Computed values

rhombohedral YBiO$_3$ (space group R-3) (at a pressure of 2 GPa) was studied in r2SCANh, where its theoretical direct band gap equals 3.745 eV. As measured, YBiO3 (defective fluorite-type cubic, Fm-3m) has a smallest direct gap of 3.6 eV (film, spectroscopic ellipsometry and optical transmission).
rhombohedral Ca$_2$Pd$_3$Si (space group R-3m) was studied in DFT (r2SCAN), where its DOS within ~0.2 eV of E$_F$ equals 0.275 states/eV per atom.
Within vdW-DF-cx, tetragonal CaAg$_2$In (space group P4/mmm) (remark: doubtful) is found to have an average electron speed at the Fermi level of 7.544 10⁵ m/s.
Within DFT (r2SCAN), tetragonal SrCa$_2$Si (space group P4/mmm) is found to have a formation enthalpy of -0.17 eV/atom.
Within hybrid DFT (HSE06), orthorhombic dicalcium cuprate (Ca$_2$CuO$_3$) (space group Immm) (biaxially strained by -2% in the (100) plane) is found to have a theoretical bandgap energy of 0.00 eV. Experimentally, unstrained Ca2CuO3 (Immm) has a band gap of 1.7 eV (electron spectroscopy).
tetragonal Cs$_2$Li$_2$SSe (space group P4mm) was studied in DFT (r2SCAN), where its directionally averaged hole effective mass (harmonic mean) equals 1.178 m_e.
YBS3 (space group C2/m) (+2.25% biaxial strain in the (001) plane) was studied in DD-RSH-CAM, where its theoretical bandgap energy equals 2.44 eV.
Within hybrid DFT (HSE06), monoclinic MgZn$_3$Se$_2$Te$_2$ (space group Pm) (same cell size and shape as CdZn$_3$Se$_2$Te$_2$) is found to have a theoretical direct band gap of 1.785 eV.
MnIn (space group P6/mmm) (-1% uniaxial strain along [11-20]) was studied in DFT (r2SCAN), where its V/N equals 21.2 Å³/atom.
rhombohedral Hf$_2$Cr$_3$Mn (space group R-3m) was studied in r2SCAN+rVV10, where its V/N equals 14.3 Å³/atom.
Within hybrid DFT (HSE06), cubic Cu$_7$Ge (space group Fm-3m) (remark: doubtful: the k-mesh, or the interpolation on it, may be too coarse) is found to have a DOS within ~0.2 eV of E$_F$ of 0.234 states/eV per atom.
Within SOGGA11, monoclinic AlIn$_3$NP$_2$As (space group Pm) is found to have a DOS within ~0.4 eV of E$_F$ of 0.120 states/eV per atom.